{"compound": "full-Heusler Ni2HfSn", "method": "rVV10", "lattice parameter a [Å]": 6.315, "measured": "a = 6.237 Å (AlCu2Mn type, powder)"}
{"compound": "defect chalcopyrite cadmium indium telluride", "method": "HSEsol", "lattice parameter a [Å]": 6.260, "c-axis lattice parameter [Å]": 12.365, "measured": "a = 6.205, c = 12.4 Å (thiogallate)"}
{"compound": "zircon-type yttrium orthoarsenate", "space_group": "I4_1/amd", "method": "r²SCAN", "lattice parameter a [Å]": 7.067, "c-axis lattice parameter [Å]": 6.297, "measured": "a = 7.039, c = 6.272 Å (chernovite, single crystal)"}
{"compound": "CuMnO2", "space_group": "C2/m", "method": "BEEF-vdW", "lattice parameter a [Å]": 5.795, "cell parameter along the b axis [Å]": 2.911, "c-axis lattice parameter [Å]": 5.945, "angle β between lattice vectors a and c [degrees]": 103.55, "measured": "a = 5.592, b = 2.883, c = 5.892 Å (on the paper's own axes)"}
{"compound": "dipotassium peroxide", "space_group": "Cmce", "method": "GGA-PBEsol", "lattice parameter a [Å]": 6.665, "cell parameter along the b axis [Å]": 6.915, "c-axis lattice parameter [Å]": 6.420, "measured": "a = 6.736, b = 7.001, c = 6.479 Å (diffraction, on the paper's own axes)"}
{"compound": "cubic zinc monosulfide", "method": "SCAN", "lattice parameter a [Å]": 5.374, "measured": "a = 5.409 Å (sphalerite, 298 K)"}
{"compound": "hexagonal niobium disilicide", "method": "HSEsol", "lattice parameter a [Å]": 4.751, "c-axis lattice parameter [Å]": 6.539, "measured": "a = 4.795, c = 6.589 Å (CrSi2 type)"}
{"compound": "terbium tetraboride", "space_group": "P4/mbm", "method": "r²SCAN", "lattice parameter a [Å]": 7.110, "c-axis lattice parameter [Å]": 4.025, "measured": "a = 7.13 Å (tetragonal)"}
{"compound": "corundum-type dititanium trioxide", "method": "vdW-DF2", "lattice parameter a [Å]": 5.199, "c-axis lattice parameter [Å]": 14.125, "measured": "a = 5.149, c = 13.642 Å (diffraction)"}
{"compound": "Lu5Sn3", "space_group": "P6_3/mcm", "method": "vdW-DF-cx", "lattice parameter a [Å]": 8.657, "c-axis lattice parameter [Å]": 6.282}
{"compound": "Ta4AlC3 MAX phase", "method": "rev-vdW-DF2", "lattice parameter a [Å]": 3.090, "c-axis lattice parameter [Å]": 24.627, "measured": "a = 3.1, c = 24.1 Å (α)"}
{"compound": "marcasite-type chromium diantimonide", "method": "PBE+D3", "remark": "D3 may have made this false", "lattice parameter a [Å]": 5.958, "cell parameter along the b axis [Å]": 6.807, "c-axis lattice parameter [Å]": 3.264, "measured": "a = 6.028, b = 6.874, c = 3.272 Å (powder, on the paper's own axes)"}
{"compound": "Li2In2GeSe6", "space_group": "Cc", "method": "r²SCAN+D3", "lattice parameter a [Å]": 12.756, "cell parameter along the b axis [Å]": 7.434, "c-axis lattice parameter [Å]": 12.688, "angle β between lattice vectors a and c [degrees]": 110.08, "measured": "a = 12.723, b = 7.453, c = 12.67 Å (single crystal, 296 K, single-crystal diffraction, on the paper's own axes)"}
{"compound": "rubidium metaborate", "space_group": "R-3c", "method": "revTPSS", "lattice parameter a [Å]": 13.209, "c-axis lattice parameter [Å]": 7.985, "measured": "a = 13.21, c = 7.78 Å"}
{"compound": "mullite-type Bi2Fe4O9", "method": "r²SCAN0", "lattice parameter a [Å]": 8.011, "cell parameter along the b axis [Å]": 8.382, "c-axis lattice parameter [Å]": 5.988, "measured": "a = 7.905, b = 8.428, c = 6.005 Å (diffraction, on the paper's own axes)"}
{"compound": "caesium silver bismuth chloride double perovskite", "space_group": "Fm-3m", "method": "RPBE", "lattice parameter a [Å]": 11.275, "measured": "a = 10.793 Å (cubic double perovskite, single crystal, 298 K, single-crystal X-ray diffraction)"}